Calculated properties

Formula & Space group & Case & Method & Remark & Result & measured \\
\hline
hexagonal FI$_2$Y & P6$_3$/mmc & +3% equibiaxial strain in (11-20) & HSE06+D3 & - & calculated band gap 3.6 eV & - \\
tetragonal ordered Cd$_{0.75}$Hg$_{0.25}$TlCl & I-42m & -1.2% equibiaxial strain in (001) & DFT (PBEsol) & - & density of states within about 0.4 eV of the Fermi level 0.111 states/eV per atom; energy relative to the unstrained cell 1.147 meV/atom; mean in-plane stress, positive in tension -0.521 GPa & - \\
tetragonal BeS$_2$Zn & P-4m2 & - & GLLB-SC & - & electron effective mass 0.45 electron masses & - \\
tetragonal Ru$_3$Ti$_2$Y & P4/mmm & - & PET-OMat-S (machine-learned potential) & without LO-TO splitting & highest zone-center phonon 337 cm⁻¹ & - \\
tetragonal InMg$_6$Sn & P4/mmm & - & SevenNet-l3i5 (machine-learned potential) & - & shear modulus (Hill average) 7.88 GPa; Young's modulus (Hill average) 22.23 GPa; elastic constant C11 56.11 GPa; elastic constant C12 33.85 GPa; elastic constant C13 33.64 GPa; elastic constant C33 56.21 GPa & - \\
rhombohedral ordered ZnSe$_{0.2}$Te$_{0.8}$ & R3m & - & vdW-DF3-opt2 & - & calculated band gap 0.6 eV & - \\
RbTaOI2Br2 & C2 & - & HSE06+D3(BJ) & - & volume 30 Å³ per atom & - \\
LiMn2GaO4 & I-42m & - & DFT (PBEsol) & not the ground state & shear modulus (Hill average) 28.14 GPa; Young's modulus (Hill average) 77.35 GPa; elastic constant C11 119.1 GPa; elastic constant C12 87.31 GPa; elastic constant C13 95.74 GPa; elastic constant C33 135.9 GPa & - \\
orthorhombic CuRu$_4$Ta$_3$ & Pmmm & ε = +4.5% along [001], all other strain components zero & r2SCAN meta-GGA & - & lowest optical phonon at the zone centre (negative if imaginary) 78.34 cm⁻¹ & - \\
orthorhombic Na$_2$S$_2$Se$_2$SiZn & Fmm2 & +1.2% equibiaxial strain in (010) & DFT (PBEsol) & - & energy relative to the unstrained cell 1.942 meV/atom; mean in-plane stress, positive in tension 1.066 GPa & - \\
ZrSn3S3Se5 & P3m1 & on the lattice of TiSn3S3Se5 & r²SCAN+rVV10 & - & mean distance to the nearest neighbour 2.629 Å; mean distance from the Zr site to its 6 nearest neighbours 2.623 Å & - \\
CsYIn2I4Br2 & P1 & +2% uniaxial strain along [001] & evGW0@r²SCAN & - & calculated smallest direct gap 4.165 eV & - \\
monoclinic GdLuO$_4$ & Cm & - & HSE06 hybrid DFT & doubtful & hole mass (harmonic mean over directions) 1.917 m_e & - \\
orthorhombic BaZn & Cmcm & - & MACE-MPA-0 (machine-learned potential) & doubtful: it relaxed to a cell whose proportions differ from the given one's by over 8% & energy relative to the CsCl type structure 10.90 meV/atom & - \\
tetragonal Au$_3$Ni & P4/mmm & - & r2SCAN meta-GGA & - & phonon-limited resistivity at 300 K 3 μΩ cm & - \\
Sr2PbO4 & I4/mmm & - & MACE-MPA-0 (machine-learned potential) & - & formation energy -2.1 eV per atom & Sr2PbO4 (Pbam): formation enthalpy = -1565 kJ/mol, or -2.317 eV/atom (powder, 298.15 K, isoperibol solution calorimetry in 6M HCl) \\